Simulation summary

crystal & space group & observed & functional & volume [Å³/atom] \\
\hline
Sr5La7Cu12O36 & C2 & - & r²SCAN & 11 \\
CuAsSe$_2$ & No. 62 & - & r2SCAN+rVV10 & 22 \\
LiBaSrPt & No. 216 & - & r²SCAN & 29 \\
alpha-Ta$_2$C & No. 164 & volume 13.77 Å³/atom (293 K, diffraction) & PBE & 14 \\
Ti4MoSiSb2 & I4/mcm & - & r²SCAN & 17 \\
Tl$_2$Zn$_3$S$_4$ & No. 115 & - & r2SCAN+rVV10 & 22 \\
ZnSnAs2P12 & Pnma & - & r²SCAN & 22 \\
Ba3AlP3 & Cmce & volume 30.23 Å³/atom (200 K, diffraction) & r²SCAN & 31 \\
ordered Mg$_{0.5}$Zn$_{0.5}$Ag & No. 225 & volume 16.78 Å³/atom (diffraction) & r²SCAN & 17 \\
Cs$_2$Te & No. 62 & - & r2SCAN+rVV10 & 49 \\
LiCa & Pm-3m & - & PBEsol & 31 \\
Na$_7$Lu$_8$CuS$_{16}$ & No. 8 & - & r²SCAN & 21 \\
α-MoGe$_2$ & - & volume 15.65 Å³/atom (diffraction) & r²SCAN & 16 \\
CrNiSi$_2$ & No. 4 & - & r²SCAN & 11 \\
PtPb & No. 194 & volume 21.49 Å³/atom (diffraction) & r2SCAN+rVV10 & 22 \\
Na$_2$Sc$_4$Pd$_5$ & No. 139 & - & r2SCAN+rVV10 & 20 \\
YScNi & No. 189 & - & BEEF-vdW & 21 \\
LiNb2CS2 & P-3m1 & - & r²SCAN & 14 \\
CaZnSi$_3$O$_8$ & No. 2 & volume 12.99 Å³/atom (293 K, diffraction) & r²SCAN & 13 \\
Sc$_2$Au & No. 62 & - & r²SCAN & 21 \\
La$_3$ScO$_6$ & No. 206 & - & r²SCAN & 17 \\
vacancy-ordered double perovskite Cs$_2$ZrBr$_6$ & No. 225 & - & rev-vdW-DF2 & 35 \\
MnCuAs & No. 62 & - & r²SCAN & 15 \\
Hg2BeF6 & C2/c & - & r2SCAN+rVV10 & 12 \\
TlZnCl3 & Pnma & - & r2SCAN+rVV10 & 24 \\
KCuZrTe$_3$ & No. 63 & - & r2SCAN+rVV10 & 29 \\
LiAl$_3$Ti$_2$O$_9$ & No. 147 & - & r²SCAN & 9 \\
Ti$_7$N$_8$ & No. 65 & - & r²SCAN & 10 \\
Pb$_3$(AsO$_4$)Br$_3$ & No. 160 & - & HSE06+D3 & 25 \\
cubic Laves phase YPt$_2$ & - & volume 18.22 Å³/atom (diffraction) & PBEsol & 18 \\
TiTe$_3$ & No. 11 & - & rev-vdW-DF2 & 27 \\
Lu$_3$Pd$_4$ & No. 148 & - & r²SCAN & 19 \\